Computed values

crystal & space group & case & functional & remark & result & observed \\
\hline
Ga2 S1 Se1 & - & two-dimensional (2D) nanosheet & PBE0@PBE & - & computed band-gap energy 3.53 eV & - \\
monoclinic Mo1 S3 Se1 W1 & Cm & +1.5% isotropic strain within the (100) plane & PBE+D3(BJ) & - & computed direct band gap 1.450 eV & - \\
CdMg3S3Te & P3m1 & +2% biaxial strain in the (0001) plane, other dimensions held & LDA & - & CBM effective mass 0.18 m₀ & - \\
rhombohedral N8 Si1 Zr5 & R-3m & - & PET-MAD-S 1.6 (machine-learned potential) & - & wavenumber of the lowest-lying optical phonon at the Brillouin zone centre (negative if imaginary) -133.8 1/cm & - \\
monoclinic Al1 Ga1 La2 O6 & C2/m & - & SCAN & - & computed direct band gap 4.604 eV & - \\
cubic Li1 Zn1 & Pm-3m & - & optB86b-vdW & - & average volume per atom 14.5 A^3/atom & Li1 Zn1 (Fd-3m): volume 15.14 Å³/atom (diffraction) \\
trigonal Mo1 N2 Ti1 & P3m1 & -1% isotropic strain within the (0001) plane & PBE & - & strain component in the direction normal to (0001) 0.494 % & - \\
rhombohedral Ag1 Br1 I1 K1 & R3m & - & MACE-MPA-0 (machine-learned potential) & - & wavenumber of the lowest-lying optical phonon at the Brillouin zone centre (negative if imaginary) 22.71 1/cm & - \\
trigonal Cs1 Li1 O1 S1 & P3m1 & - & r2SCAN & - & CBM effective mass 0.68 m₀ & - \\
Heusler VFe2Al & - & [001] axis strained uniaxially by -3% & PET-OMat-S (machine-learned potential) & - & average volume per atom 11.4 A^3/atom & - \\
orthorhombic CFTS & Fmm2 & under +3.38% shear between [010] and [100] & PBEsol & - & average nearest-neighbor distance ⟨d_NN⟩ 2.276 Å; minimum first-shell coordination distance d_min of Sn 2.486 Å; distance from tin to the furthest atom in its first coordination sphere 2.487 Å & - \\
tetragonal Co3 Ni2 Si10 & I4/mmm & - & PET-OMat-S (machine-learned potential) & - & enthalpy of formation -0.44 eV/atom & - \\
HfSeS & P-3m1 & +3% biaxial strain in the (0001) plane, other dimensions held & PBE+D3(BJ) & without LO-TO splitting & highest phonon wavenumber at q = 0 (without LO–TO splitting) 301 1/cm & - \\
monoclinic Ca3 O9 Sn1 Ti2 & Cm & - & MACE-MPA-0 (machine-learned potential) & - & enthalpy of formation -2.93 eV/atom & - \\
cubic Ca3 Cl3 N1 & Pm-3m & under 2 GPa & PBE+D3(BJ) & - & average volume per atom 21.0 A^3/atom & - \\
monoclinic Ge2 Ni3 Ru1 Si2 & Pm & - & MACE-MPA-0 (machine-learned potential) & without LO-TO splitting & highest phonon wavenumber at q = 0 (without LO–TO splitting) 372 1/cm & - \\
cubic Mn1 O6 Sr2 W1 & Fm-3m & at the lattice parameters of Sr2CuWO6 & PBEsol & - & density of electronic states g(E) within roughly 0.2 eV on either side of the Fermi level 0.312 states/eV per atom; DOS spin polarization near E_F 19.64 %; maximum local spin moment 3.498 μB & unstrained Mn1 O6 Sr2 W1 (P21/c): ordered moment 4.54 μB (for Mn, 2.4 K, neutron powder diffraction) \\
rhombohedral In1 N2 Sc1 & R-3m & - & vdW-DF-cx & - & enthalpy of formation -1.22 eV/atom & - \\
Si2GeSn & Cm & +1% biaxial strain in the (001) plane & SevenNet-0 (machine-learned potential) & - & strain energy 1.451 meV per atom; direction-averaged in-plane stress σ_ip (positive for tension) 0.927 GPa & - \\
trigonal Rh3 Si2 & P-3m1 & - & PBEsol & - & density of electronic states g(E) within roughly 0.2 eV on either side of the Fermi level 0.244 states/eV per atom & - \\
cubic Br3 La3 Mn1 & Pm-3m & - & PBE & not the ground state & density ρ 5.232 g/cm^3; average nearest-neighbor distance ⟨d_NN⟩ 3.045 Å; unit-cell parameter a 6.089 Å; average Mn-site bond length (6 nearest neighbors) 3.045 Å & - \\
tetragonal Al1 Co2 Nb1 & P4/mmm & - & BLYP & - & density of electronic states g(E) within roughly 0.2 eV on either side of the Fermi level 0.750 states/eV per atom; mean Fermi velocity ⟨v_F⟩ 3.799 10⁵ m/s & - \\
HfCr2Ta3N6 & Pmm2 & - & MACE-MPA-0 (machine-learned potential) & - & average volume per atom 10.4 A^3/atom & - \\
h-magnesium oxide & - & [0001] axis strained uniaxially by +1.5% & MACE-MPA-0 (machine-learned potential) & - & average volume per atom 11.3 A^3/atom & unstrained MgO (Fm-3m): volume 9.34 Å³/atom (300 K, diffraction) \\
In1 Sc1 Se2 Te1 & - & two-dimensional (2D) nanosheet & PBEsol & - & average nearest-neighbor distance ⟨d_NN⟩ 2.745 Å; thickness d from the bottommost to the topmost atom 6.531 Å; unit-cell parameter a 3.952 Å; average In-site bond length (6 nearest neighbors) 2.799 Å & - \\
monoclinic As4 In5 P1 & Cm & - & PBE & - & unit-cell parameter a 14.40 Å; unit-cell parameter b 4.344 Å; lattice constant c 10.64 Å; density ρ 5.189 g/cm^3; average nearest-neighbor distance ⟨d_NN⟩ 2.642 Å; β (conventional cell) 119.5 ° & - \\
tetragonal I2 Li4 Se2 Sr1 & P4/mmm & - & PBEsol & - & bulk modulus K 24 GPa & - \\
tetragonal Al6 As1 P5 & P-4m2 & under 4 GPa & PBEsol & - & wavenumber of the lowest-lying optical phonon at the Brillouin zone centre (negative if imaginary) 73.31 1/cm & - \\
KLaSiS4 & P21/m & - & r2SCAN & - & average volume per atom 26.0 A^3/atom & - \\
monoclinic O6 Sn5 & P21/c & [001] axis strained uniaxially by +1.2% & rev-vdW-DF2 & - & average volume per atom 18.0 A^3/atom & - \\
Ga2Se3 & P6122 & - & PBEsol & - & enthalpy of formation -0.53 eV/atom & Ga2Se3 (phase not stated): formation enthalpy -406 kJ/mol \\
rhombohedral As1 B1 In1 N1 & R3m & - & PBE+D3(BJ) & - & enthalpy of formation -0.10 eV/atom & - \\